Calculated properties

| Formula | Symmetry | System | Theory | Remark | Result | observed |
|---|---|---|---|---|---|---|
| cubic CaYbSi | No. 216 | - | r²SCAN+rVV10 | - | enthalpy of formation -0.53 eV per atom | - |
| cubic copper tantalum telluride | No. 215 | temperature: 300, bands: hse06, carriers: electrons, doping: 19 | strained cells' levels (r²SCAN, without spin-orbit coupling) | - | electron DP constant 2.1 eV | - |
| CsTaO3 | C2/m | - | HSE | - | lattice thermal conductivity along the most conductive direction at 300 K from the Boltzmann transport equation with HSE06 1.53 W/m-K | - |
| cristobalite-like germanium diselenide | No. 122 | - | r²SCAN+rVV10 | - | mean atomic volume 27.0 Å3/atom | - |
| rhombohedral SnBiSb2 | No. 160 | - | r²SCAN | - | mass per unit volume 7.41 g/cm^3; E_hull (compound itself excluded from the hull) 44 meV/atom; cohesive energy of the solid 2.63 eV per atom; total density of states (TDOS) at E_F 0.44 per eV per atom | - |
| TmOsH5 | Cmcm | - | r²SCAN | 4f moments left out | magnetization M 0.00 μB per atom | - |
| rhombohedral MnHfSi2Se6 | No. 146 | - | HSE06+D3 | - | magnetization M 0.00 μB per atom | - |
| monoclinic Ti4Ta11 | No. 12 | - | GGA-PBEsol | - | mass per unit volume 13.89 g/cm^3; E_hull (compound itself excluded from the hull) 35 meV/atom; total density of states (TDOS) at E_F 1.35 per eV per atom | - |
| Cs2AuPO4 | C2/m | - | r²SCAN | - | ε_s 6.6 | - |
| cubic ThHO | No. 216 | - | r²SCAN | the magnetic order is undecided | magnetization M 0.17 μB per atom | - |
| ScCrTeO6 | P-31c | - | r²SCAN+U | - | magnetization M 0.00 μB per atom | - |
| CsNaV2Si4O12 | C2/m | - | r²SCAN+U | - | maximum local magnetic moment 1.45 μ_B; magnetisation μ_0M 0.00 T; magnetic energy difference ΔE = E_other − E_FM (lowest-energy other order) -8 meV per magnetic atom | - |
| monoclinic zirconium tungstate | No. 12 | - | r²SCAN | - | mean atomic volume 15.8 Å3/atom | ZrW2O8 (P213): volume = 17.44 Å³/atom (diffraction) |
| monoclinic Sr4Ag2HgCd3V6O24 | No. 15 | - | r²SCAN | - | mean atomic volume 13.9 Å3/atom | - |
| monoclinic Lu2WO6 | No. 13 | - | r²SCANh | - | magnetization M 0.00 μB per atom | - |
| monoclinic Cu2Ta4O11 | No. 5 | - | r²SCAN+U | - | shear elastic modulus 42 GPa; Young's modulus 118 GPa | - |